Calculated properties

According to HSE, Au2In2Sb in P-3m1 (-1.5% uniaxial strain along [11-20]) has a minimum optical phonon frequency ω_min at the Γ point (imaginary modes negative) of 48.38 1/cm.
According to PET-OMat-S (machine-learned potential), Mo4SiCN2 in #25 has a minimum optical phonon frequency ω_min at the Γ point (imaginary modes negative) of 126.7 1/cm.
At the GGA-PBEsol level, AuTi2 in #139 (remark: without LO-TO splitting) shows a top zone-centre optical mode of 308 1/cm.
At the GGA-PBEsol level, Ag2CdSnSe4 in I-42m shows a Hill-averaged shear modulus GH of 13.52 GPa, a Hill-averaged Young's modulus of 37.42 GPa, an elastic constant C11 of 63.28 GPa, an elastic constant C12 of 48.66 GPa, an elastic constant C13 of 48.21 GPa and an elastic constant C33 of 65.08 GPa.
According to GGA-PBEsol, PbRhTiLi in #216 has a B0 of 129 GPa.
At the PET-MAD-S 1.6 (machine-learned potential) level, Fe6AlGaSi4 in I4/mmm (+3% uniaxial strain along [001]) shows a mean atomic volume of 11 Å³/atom.
At the GGA-PBEsol level, Sc6Mg2CO in #225 (remark: doubtful) shows an intrinsic resistivity at 300 K of 137 uOhm cm.
At the HISS+SOC level, In3SbTe2 in Immm shows a calculated band gap of 0.0 eV.
According to r²SCAN, ZnSiPSb in #9 (+1.5% biaxial strain in the (001) plane) has a calculated band gap of 0.9 eV.
When BiPdDy (F-43m) is measured, a = 6.63 Å (half-Heusler, MgAgAs-type (C1b), powder X-ray diffraction). At the GGA-PBEsol level, BiPdDy in #216 (remark: not the ground state) shows a length of lattice vector a of 6.648 Å, a density ρ of 10.81 g cm⁻³ and an average nearest-neighbor distance of 2.878 Å.
At the r²SCAN level, FeC2N2SeS in #8 (remark: not the ground state; doubtful: it includes the strain energy of another functional's geometry) shows an enthalpy of formation of 0.1 eV/atom.
At the MACE-MPA-0 (machine-learned potential) level, Pd2Si in R-3m (remark: without LO-TO splitting) shows a top zone-centre optical mode of 301 1/cm.
At the GGA-PBEsol level, Au2VNb in #123 shows an elastic constant C13 of 186.0 GPa, an elastic constant C33 of 269.8 GPa, an elastic constant C44 of 119.4 GPa, a ν (Hill average) of 0.348, a longitudinal sound velocity vl (polycrystalline) of 4.536 km s⁻¹ and an aggregate shear-wave velocity VS of 2.192 km s⁻¹.
At the LDA level, NbS in #187 shows an enthalpy of formation of -1.2 eV/atom.
At the PBEsol+SOC level, Pd3Si in #221 (on the lattice of Ni3Si) shows a density of states within about 0.2 eV of the Fermi energy of 0.257 states/eV per atom and a mean Fermi velocity ⟨vF⟩ of 3.237 10⁵ m/s.
At the r²SCAN level, In2PAs in P21/m shows a hole effective mass (harmonic mean over directions) of 0.125 m0, a Hill-averaged shear modulus GH of 30.92 GPa, a Hill-averaged Young's modulus of 78.39 GPa, a ν (Hill average) of 0.268 and an empirically estimated Vickers hardness of 4.669 GPa.
At the r²SCAN level, Ag2AsS3 in #44 shows a density of states within about 0.2 eV of the Fermi energy of 0.473 states/eV per atom.
At the sX-LDA level, Sc2Se2Te in R-3m shows a calculated Eg (direct) of 2.222 eV.
According to LDA, ordered GaAs0.5Sb0.5 in #166 has a mean atomic volume of 20 Å³/atom.
According to r²SCAN, Al4NP2As in #25 has a maximum first-shell As–neighbour separation r_max of 2.394 Å.
At the HSE level, Mg2SiGeSb4 in #82 shows a highest zone-center phonon frequency of the computed cell of 340.8 1/cm and an enthalpy of mixing ΔH_mix from the I-42d end members MgGeSb2 and MgSiSb2 of -0.275 meV atom⁻¹.
According to rVV10, CuSiSO2 in Pmc21 (at 1 GPa) has a minimum optical phonon frequency ω_min at the Γ point (imaginary modes negative) of 62.42 1/cm.
At the PET-MAD-S 1.6 (machine-learned potential) level, Cu2SiSTeSe in #4 shows an enthalpy of formation of -0.3 eV/atom.
At the AM05 level, Al4InSbAs4 in #44 shows a calculated Eg (direct) of 0.887 eV.
According to PET-MAD-S 1.6 (machine-learned potential), MgRbP in #129 has a B0 of 29 GPa.
According to GGA-PBEsol, TaZrMo4 in F-43m has a ν (Hill average) of 0.372, a longitudinal sound velocity vl (polycrystalline) of 5.431 km s⁻¹, an aggregate shear-wave velocity VS of 2.449 km s⁻¹ and a Debye characteristic temperature from elastic data of 318.5 K.
At the GGA-PBEsol level, AgAcOSe in #129 (+0.5% biaxial strain in the (110) plane) shows a minimum optical phonon frequency ω_min at the Γ point (imaginary modes negative) of 45.20 1/cm.
According to HSE, ZnHgBe2Se4 in #8 has a calculated band gap of 2.1 eV.
At the HSE level, Cd2Ca7SrBa2 in #107 shows an enthalpy of formation of -0.1 eV/atom.
At the LDA level, Sc3LuN2O3 in #8 (remark: doubtful: it includes the strain energy of another functional's geometry) shows an enthalpy of mixing ΔH_mix from the C2/m end members Lu4N2O3 and Sc4N2O3 of 9.416 meV atom⁻¹.
At the rVV10 level, ZnInTi2 in #123 shows a calculated band gap of 0.0 eV.
According to v2-sregTM, PdNiRh4La2B2 in #139 has a density of states within about 0.2 eV of the Fermi energy of 0.164 states/eV per atom.